According to DFT (PBEsol), MoPd12 (space group Im-3) has a bulk modulus of 191 GPa.
Experiment gives Ag2HgI4 (I-4) a band gap of 2.45 eV (nanostructure, diffuse reflectance). According to HSE06 hybrid DFT, a neutral V_{Ag} center (site 2 of 2) in silver mercuric iodide (Ag2HgI4) (space group I-4) (periodic cell with 35 atoms) (remark: doubtful: the run may have ended in a false, metastable or unconverged electronic or spin state) has a calculated widest gap near the Fermi level of 2.226 eV.
According to r²SCAN+rVV10, a neutral V_{Mg} center (site 2 of 3) in magnesium cadmium zinc selenide (Mg3CdZn2Se6) (space group Cm) (supercell size: 36 atoms, reference: pure elements) has a formation energy of 5.4 eV.
According to SOGGA, the (010) surface plane of titanium vanadium oxide (TiVO4) (space group Imm2) (t_film = 9.4 Å) has a largest spin moment on one atom of 1.086 μB.
According to SevenNet-0 (machine-learned potential), an O_{N} center in ordered In1.5Ga1.5NAs2 (space group Cm) (1/6 substitution) has a substitution energy of -2.5 eV.
At the DFT (PBEsol) level, a neutral V_{Mn} center in cobalt manganese oxide (CoMnO3) (space group R-3) (periodic cell with 40 atoms) (remark: doubtful: the moment doesn't fit the electron count, so bands are partly filled on this k-mesh) shows a density of states within about 0.4 eV of the Fermi level of 0.581 states/eV per atom, a spin polarisation near the Fermi level of 1.06 %, a net spin moment of the cell of 14.79 μB and a largest spin moment on one atom of 2.357 μB.
According to DFT (PBEsol), an Au_{Pt} center (site 3 of 4) in Hf-Pt-Sn compound HfPt9Sn2 (space group P4/mmm) (1/36 substitution) has a density of states within about 0.4 eV of the Fermi level of 0.281 states/eV per atom.
At the HSE06 hybrid DFT level, an In_{Ge} center (site 4 of 5) in SnGe5Te6 (space group Cm) (1/15 substitution) (remark: doubtful: it includes the strain energy of another functional's geometry) shows a substitution energy of -0.3 eV.
According to v2-sregTM, Cr2Ta2C3 (space group P-1) has a density of states within about 0.4 eV of the Fermi level of 0.498 states/eV per atom.
According to r²SCAN+D4, a 2D form of gold(II) fluoride (AuF2) (space group Cmce) (4-layer) (remark: doubtful: the k-mesh, or the interpolation on it, may be too coarse) has a density of states within about 0.2 eV of the Fermi level of 0.372 states/eV per atom.
According to HSE06 hybrid DFT, Rb2CaZn2Se4 (space group C2/m) has a calculated smallest direct gap of 2.774 eV.
At the r2SCAN meta-GGA level, the (110) surface plane of Ti-Mo-Ru compound Ti3MoRu2 (space group P4/mmm) (t_film = 8.7 Å) shows a calculated band gap of 0.0 eV.